Computed values

Sn7Ge3Si4 (Cm), Al substituting for Sn (site 3 of 7), 1 in 21 | DFT-r2SCAN | lattice constant a: 7.359 Å | lattice constant b: 4.245 Å | lattice constant c: 24.90 Å | mean distance from the doped site to its 4 nearest neighbours: 2.577 Å | change in volume per atom: -1.192 %
orthorhombic Fe₃Ni₃Pt₈In₂ (Fmm2) | DFT-PBEsol | volume: 14.1 Å³ per atom
monoclinic Bi₂Si₂O₇(110) slab (C2/m), 11.1 Å thick film | SevenNet-0+D3(BJ) (machine-learned potential) | surface energy: 0.78 J/m²
tetragonal Ti₂Al (I4/mmm), Zn at the Al position, sublattice concentration 1/9 | PET-OMAD-S (machine-learned potential) | substitution energy: 0.29 eV
orthorhombic HfFe₆Ga₆ (Immm), neutral Ga-site vacancy (site 1 of 3), 26-atom host supercell, chemical potentials taken from the elemental phases | DFT-PBEsol | defect formation energy: 2.03 eV
monoclinic HfS₃ (P2₁/m), Al at the Hf position, sublattice concentration 1/8 | r2SCAN+D3(BJ) | substitution energy: 4.00 eV
tetragonal LaAuCuGa₂(110) slab (P4/nmm), 8.7 Å thick film | DFT (LDA) | calculated band gap: 0.00 eV
AuCu3-type YbSn₃ | DFT-r2SCAN | lattice constant a: 4.680 Å | density: 8.573 g/cm³ | mean distance to the nearest neighbour: 3.309 Å | shortest distance between two atoms: 3.309 Å [expt.: a = 4.861 Å (diffraction)]
tetragonal Hf₂Ge (I4/mcm) | DFT-r2SCAN | density of states within about 0.4 eV of the Fermi level: 0.384 states/eV per atom
tetragonal BaMgAu₂Ga (I4̄m2) | DFT (LDA) | density of states within about 0.4 eV of the Fermi level: 0.526 states/eV per atom
rhombohedral Ti₈C₅ (R3̄m), Zn at the Ti position (3-fold site), sublattice concentration 1/16 | BEEF-vdW (remark: doubtful: it includes the strain energy of another functional's geometry) | substitution energy: 2.00 eV
hexagonal YNi₃Cu₂ (P6/mmm), Al at the Ni position, sublattice concentration 1/18 | DFT-PBEsol | lattice constant a: 4.901 Å | lattice constant c: 3.920 Å | mean distance from the doped site to its 8 nearest neighbours: 2.437 Å | change in volume per atom: 0.904 %